Compound; Space group; System; Functional; Remark; Computed band gap [eV]; lab value
vacancy-ordered double perovskite Cs2SnCl6; -; +2.4% [001] uniaxial strain, lateral dimensions fixed; r²SCAN+D3(BJ); -; 3.1; unstrained Cs2SnCl6 (vacancy-ordered double perovskite, Fm-3m): band gap 3.9 eV
SnGeSi2O8; No. 6; -; r2SCAN; -; 3.1; -
In2NAs; No. 160; biaxially strained by +1.5% in the (11-20) plane; optB88-vdW; -; 0.0; -
LuGe2TaO6; Fm-3m; -; PBE; -; 1.2; -
Si4Ge3C; No. 215; biaxially strained by +1.5% in the (001) plane; r²SCAN+rVV10; -; 0.0; -
Ga2PAs; No. 156; -; PBE+D3; -; 0.7; Ga2PAs (alloy, F-43m): band gap 2.0 eV (300 K)
YScSi2O7; C2; +1% biaxial strain in the (001) plane; HSE06; -; 6.5; -
pyrite-type RuTe2; -; -; B3LYP; doubtful: the step to a band edge, which was taken from another method's bands, may not hold here; 1.3; band gap 0.39 eV (single crystal, optical absorption)
K2HfF6; No. 15; -; HSE06@PBE; -; 9.1; -
beta-PbF2; -; -; GW (G0W0@PBE); -; 6.2; band gap 5.0 eV (cubic)
InAl3Se6; No. 8; -; r2SCAN; -; 1.1; -
Ge2SSe; No. 166; -; GW (G0W0@PBE); doubtful: the gap is so narrow that the bands may be crossed or inverted; 0.0; Ge2SSe (alloy, Pnma): band gap 1.38 eV (polarised absorption and photoreflectance)
Hf2GeSiO8; No. 82; biaxially strained by +1.5% in the (110) plane; PBE; -; 4.3; -
ZrPtSn; No. 216; -; HSE06; -; 1.3; -
WHfO4; Cmmm; on the lattice of WTiO4; PW91; -; 0.0; -
chalcopyrite AgAlSe2; I-42d; -; PBE0@PBE; -; 2.8; band gap 2.55 eV
kalsilite (KAlSiO4); No. 173; (11-20) plane strained biaxially by -3%, remaining dimensions unchanged; optB88-vdW; -; 4.6; -
orthorhombic SrZrO3; No. 62; -; PBE0@PBE; -; 6.4; -
Sn5S2Se3; No. 12; lattice fixed to that of Ge5S2Se3; r2SCAN; -; 0.0; -
AuBSe2; No. 156; biaxially strained by -1.5% in the (0001) plane; rSCAN; -; 0.0; -
PbSi4C5; R3m; -3.6% biaxial strain in the (0001) plane, other dimensions held; HSE06; -; 0.8; -
ZrMoN2; No. 123; -; r2SCAN; -; 0.0; -
Hf3Sb2S3; P-62m; -; PBE; -; 0.0; -
AlTaO4; No. 88; -; HSE06@PBE; -; 5.5; -
SrTi2PbO6; No. 123; at 2 GPa; PBE; -; 1.9; Pb0.5Sr0.5TiO3 (alloy): optical gap 3.55 eV (film)
GeSi2; I-4m2; -; GW (G0W0@PBE); -; 1.0; -
ZrSn3S6Te2; No. 8; biaxially strained by +3.6% in the (001) plane; r2SCAN; -; 0.0; -
InAlN2; No. 156; biaxially strained by +1% in the (0001) plane; AM05; -; 0.9; Al0.5In0.5N (alloy, wurtzite, P63mc): optical gap 2.56 eV (film, sputtered on sapphire, degenerate n-type 10^20-10^21 cm-3, Burstein-Moss shifted)
InNbO4; No. 65; biaxially strained by +3.6% in the (010) plane; PBEsol; -; 1.8; -
MoSeTe; No. 164; -; optB88-vdW; -; 0.5; -
Zr3Si; No. 86; -; PBEsol; -; 0.0; band gap 0 eV (Ti3P type, a metal, no gap)
NiFe; No. 12; -; PBEsol; -; 0.0; -